Simulation summary

| Crystal | Symmetry | System | Theory | Remark | Result | observed |
|---|---|---|---|---|---|---|
| O3 Sn1 Zn1 | R32 | -2.4% biaxial strain in the (0001) plane | rigid-ion Morse (force field) | - | energy relative to the unstrained cell 13.29 meV/atom; mean in-plane stress, positive in tension -8.240 GPa | - |
| Ga1 In5 P6 | P3m1 | +0.75% uniaxial strain along [0001] | GFN1-xTB (tight binding) | - | energy relative to the unstrained cell 0.386 meV/atom; uniaxial stress, positive in tension 0.683 GPa | - |
| cubic GaP | - | - | GGA-PBE | - | bulk modulus 75 GPa | bulk modulus = 89.8 GPa (adiabatic, ultrasonic) |
| Hg1 Sn1 Te3 Zn1 | P3m1 | - | GGA-PBE | - | calculated band gap 0.40 eV | - |
| wurtzite InP | - | - | GFN1-xTB (tight binding) | - | bulk modulus 68 GPa | InP (F-43m): bulk modulus = 71.1 GPa |
| Co1 Mn1 O6 Y2 | P$\bar{6}$m2 | +2% biaxial strain in the (11-20) plane | r2SCAN meta-GGA | not the ground state | density of states within about 0.2 eV of the Fermi level 0.302 states/eV per atom; spin polarisation near the Fermi level -71.13 %; largest spin moment on one atom 3.182 μB | - |
| Hf2 K1 O6 Sc1 | Amm2 | - | SevenNet-0 (machine-learned potential) | - | volume 14.0 Å³ per atom | - |
| TaWCN | P-6 | - | r2SCAN meta-GGA | - | density of states within about 0.4 eV of the Fermi level 0.144 states/eV per atom | - |
| Ge4 Hf2 Nb1 Ta1 | Pmmm | +2.4% biaxial strain in the (001) plane | PET-MAD-S 1.6 (machine-learned potential) | - | volume 18.0 Å³ per atom | - |
| CrTi6C4Al | P-6m2 | +0.5% biaxial strain in the (0001) plane | GGA-PBE | - | calculated band gap 0.00 eV | - |
| kyanite (Al2SiO5) | P-1 | - | mBJ | - | calculated smallest direct gap 7.747 eV | band gap = 9.4 eV (kyanite, 300 K, normal-incidence specular reflectance) |
| Ag3 Al3 Cu4 | P3m1 | +4.5% biaxial strain in the (0001) plane, other dimensions held | r2SCAN meta-GGA | doubtful | energy relative to the unstrained cell 40.94 meV/atom | - |
| Ge2 Sb1 Sc1 Te5 | P3m1 | -1% biaxial strain in the (0001) plane | rev-vdW-DF2 | - | calculated band gap 0.37 eV | - |
| Fe3CoPt3Ni5 | Pmm2 | +1% biaxial strain in the (001) plane | EAM (force field) | - | volume 11.7 Å³ per atom | - |
| Ge1 Hf1 Pt1 | P$\bar{6}$2m | at 2 GPa | GGA-PBEsol | - | lattice constant a 6.667 Å; lattice constant c 3.857 Å; density 14.97 g/cm³; mean distance to the nearest neighbour 2.597 Å; mean distance from the Pt site to its 12 nearest neighbours 2.865 Å | - |
| S2 W1 | P6$_3$/mmc | +3% biaxial strain in the (0001) plane, other dimensions held | PBE+D3(BJ) | without LO-TO splitting | highest zone-center phonon frequency 422 cm⁻¹ | S2 W1 (P63/mmc): highest zone-centre phonon = 438 cm⁻¹ (at 300 K, by infrared reflectance, on a pressed pellet) |